DFT results

At the r²SCAN-L level, orthorhombic Mn₃B₄ [Immm] (-2.4% biaxial strain parallel to (100), zero out-of-plane strain) shows a magnetization M of 0.74 μB/atom.
At the HSE06 level, monoclinic Ba₂MnP₂O₈ [C2/m] (under biaxial strain of +0.8% in the (001) plane) shows a magnetization M of 0.38 μB/atom.
In the lab, NbCo2Al (L2_1, Fm-3m) at ambient pressure shows a saturation moment per atom of 0.338 μB. According to HSE06, Heusler NbCo₂Al [Fm-3m] (under 8 GPa pressure) has a magnetization M of 0.50 μB/atom.
According to r²SCAN, rhombohedral Ta₂Co₃Ir [R-3m] has a magnetization M of 0.77 μB/atom.
At the BLYP level, α-NiMoO₄ [C2/m] (under biaxial strain of +0.8% in the (100) plane) shows a magnetization M of 0.33 μB/atom.
According to PBEsol, rhombohedral Fe₂Sb₃ [R-3c] (+1.5% biaxial strain parallel to (0001), zero out-of-plane strain) has a magnetization M of 0.21 μB/atom.
At the LDA level, CrNiF6 [R-3] (-3% biaxial strain in the (0001) plane, other dimensions held) shows a magnetization M of 0.00 μB/atom.
At the PBEsol level, tetragonal SrCaFe₂O₄ [I4/mmm] shows a magnetization M of 0.72 μB/atom.
At the r²SCAN level, trigonal TiReS₄ [P-3m1] (under 4 GPa pressure) shows a magnetization M of 0.12 μB/atom.
According to PBEsol, rhombohedral Y₃VCo₈ [R3m] (remark: doubtful) has a magnetization M of 0.43 μB/atom.
According to r²SCAN, rhombohedral RuInF₆ [R-3m] (remark: not the ground state) has a magnetization M of 0.38 μB/atom.
According to HSE06, tetragonal FeMoSe₄Cl [P4/nmm] has a magnetization M of 0.00 μB/atom.
At the PBEsol level, tetragonal Ni₄Pt₄Cu [I4/mmm] (under biaxial strain of +3% in the (110) plane) shows a magnetization M of 0.40 μB/atom.
At the WC level, cubic TaFe [Pm-3m] (++−− spin pattern) shows a magnetization M of 0.00 μB/atom.
At the HSE06 level, tetragonal BaVNiP₂ [I-4m2] shows a magnetization M of 0.20 μB/atom.
Experimentally, Co (Fm-3m) has a saturation moment per atom of 1.7 μB (fcc, approximate value). At the PBEsol level, β-Co shows a magnetization M of 1.58 μB/atom.
At the PBEsol level, rhombohedral Sc₄IrCoPt₂ [R-3m] shows a magnetization M of 0.09 μB/atom.
According to HSE06, trigonal BaNiO₂ [P3₁21] (120° magnetic order) has a magnetization M of 0.00 μB/atom.
According to mBEEF, LaFe2Zn2C [P4/mmm] (on the lattice of LaRu2Zn2C) has a magnetization M of 0.73 μB/atom.
At the PBEsol level, monoclinic Mn₂Au₅ [C2/m] (AFM, alternating (010) planes) shows a magnetization M of 0.00 μB/atom.
In experiments on CrBiO3 (C2/c), the saturation moment per atom is 0.01 μB (in a saturating field, approximate weak net moment of antiferromagnet, below 120 K). According to PBEsol+SOC, cubic CrBiO₃ [Pm-3m] has a magnetization M of 0.00 μB/atom.
According to LDA, orthorhombic SrPdFeAs₂ [F222] (uniaxial strain ε = +0.8% along [001]) has a magnetization M of 0.00 μB/atom.
According to PBEsol, NaRhF6 [R-3] (-0.5% biaxial strain in the (0001) plane) has a magnetization M of 0.25 μB/atom.
At the AM05 level, cubic VCd₃ [Pm-3m] (uniaxial strain ε = -1% along [110]) (remark: not the ground state) shows a magnetization M of 0.62 μB/atom.
According to rev-vdW-DF2, monoclinic VPt₂SSe₅ [Cm] has a magnetization M of 0.12 μB/atom.
According to HSE06, triclinic Co₆PdPt₃Ni₄ [P1] has a magnetization M of 1.24 μB/atom.
Experiment gives Fe3Al (Fm-3m) a saturation moment per atom of 1.3 μB. According to LDA, D03-ordered Fe₃Al has a magnetization M of 1.27 μB/atom.
At the r²SCAN+rVV10 level, rhombohedral Sc₂MnVO₆ [R3] shows a magnetization M of 0.60 μB/atom.
At the MS-B86bl level, tetragonal BaMn₂As₂O [P4/mmm] (magnetic configuration: parallel) shows a magnetization M of 1.20 μB/atom.
At the TPSS level, tetragonal Sr₃Mo₂Se₇ [I4/mmm] shows a magnetization M of 0.27 μB/atom.
According to MGGAC, hexagonal MnWN₂ [P6₃/mmc] has a magnetization M of 0.88 μB/atom.
Experimentally, unstrained Ni3Co (alloy, Fm-3m) has a saturation moment per atom of 0.9625 μB (magnetic induction). According to r²SCAN, hexagonal Ni₃Co [P6₃/mmc] (+2.4% biaxial strain parallel to (0001), zero out-of-plane strain) has a magnetization M of 1.06 μB/atom.